Calculated properties

At the HSE06 level, KBa3SnSb (space group Pmc21) shows a theoretical band gap of 0.62 eV.

At the r²SCAN, of the electrons alone, at long wavelengths level, petedunnite (CaZnSi<sub>2</sub>O<sub>6</sub>) (space group C2/c) shows a n<sub>max</sub> − n<sub>min</sub> of 0.039 and an optical refractive index of 1.752. As measured, CaZnSi2O6 (C2/c) has a refractive index of 1.72 (powder, at 589 nm, middle principal value, optical microscopy).

At the HSE06 level, MgInGaTe<sub>4</sub> (space group I-4) shows a theoretical band gap of 1.46 eV.

According to r2SCAN, Ca<sub>2</sub>ZnN<sub>2</sub> (space group I4/mmm) has a DOS effective mass of electrons m<sub>de</sub> of 4.93 m_0, a minimum directional electron effective mass of 0.83 m_0, a splitting between the lowest and next conduction bands at the conduction band minimum of 3.12 eV, a m*<sub>DOS</sub>,h of 2.11 m_0, a m<sub>h</sub>* along the lightest direction of 0.78 m_0 and a m<sub>h</sub>* along the heaviest direction of 4.41 m_0.

At the r2SCAN level, Li<sub>2</sub>CoBeP<sub>2</sub> (space group P-4m2) shows a largest atom-resolved magnetic moment of 0.94 Bohr magnetons, a net magnetization of 0.00 T, a magnitude of the spin polarization at the Fermi level of 0.0 % and a min(E<sub>non</sub>-FM) − E<sub>FM</sub> of -17.6 meV per magnetic atom.

According to r²SCAN, from the optical spectrum, CaBiI (space group I4/mmm) has a plasma frequency of the conduction electrons of 4.44 eV.

At the the Bethe-Salpeter equation (on r²SCAN's bands, from G0W0's gap) level, potassium tetratitanate (space group C2/m) shows a theoretical E<sub>opt</sub> (lowest bright exciton, QP gap from G0W0) of 4.55 eV.

According to HSE06, NdTiNbO6 (space group P212121) (remark: 4f levels left out) has a theoretical minimum direct band gap of 4.66 eV.